DFT results

Mg3N2 (space group P-3m1), +3% biaxial strain in the (11-20) plane | r2SCANh | calculated band gap: 2.7 eV; vs lab value: unstrained Mg3N2 (Ia-3): band gap = 2.8 eV
Y3PSb2 (space group P-3m1) | DFT-HSE06 | lowest optical phonon at the zone centre (negative if imaginary): 90.25 cm⁻¹
V2SiN2S2 (space group P-6m2) | PET-MAD-S 1.6 (machine-learned potential) | formation energy: -1.0 eV per atom
monoclinic Cs3KAg2As2 (space group Pm) | DFT (LDA) | electron effective mass: 0.27 electron masses
orthorhombic La2SeO5 (space group Aem2) | MACE-MPA-0+D3(BJ) (machine-learned potential) | formation energy: -2.8 eV per atom
tetragonal Ba7FeBi2O2 (space group I4/mmm) | TASK | largest spin moment on one atom: 3.556 μB
rhombohedral In4Al3Sb7 (space group R3m), R3m order with 29% unlike pairs | PET-OMat-S (machine-learned potential) | bulk modulus: 41 GPa
tetragonal MgPd5Sn (space group P4/mmm) | DFT-HSE06 | volume: 17 Å³ per atom
trigonal Cr4Mg2CAs (space group P-3m1) | DFT-PBEsol | bulk modulus: 133 GPa
Co2Pd2GeSi (space group P4mm) | PBEsol+DMFT | calculated band gap: 0.0 eV
Sc5RhPt4 (space group P4/mmm) | DFT-r2SCAN | formation energy: -1.3 eV per atom
trigonal NbPt3S8 (space group P-3m1) | PET-OMat-S (machine-learned potential) (remark: doubtful: it includes the strain energy of another functional's geometry) | formation energy: -0.5 eV per atom
tetragonal NiAu7 (space group I4/mmm) | EAM (force field) (remark: doubtful) | volume: 16 Å³ per atom
cubic Mn3Pt (space group Pm-3n) | TM | magnetic moment: 1.8 μB per atom
monoclinic V2Au (space group C2/m), +1% biaxial strain in the (100) plane | mBEEF | calculated band gap: 0.0 eV
SnMgSSe, two-dimensional (2D) nanosheet | DFT-HSE06 | calculated smallest direct gap: 2.424 eV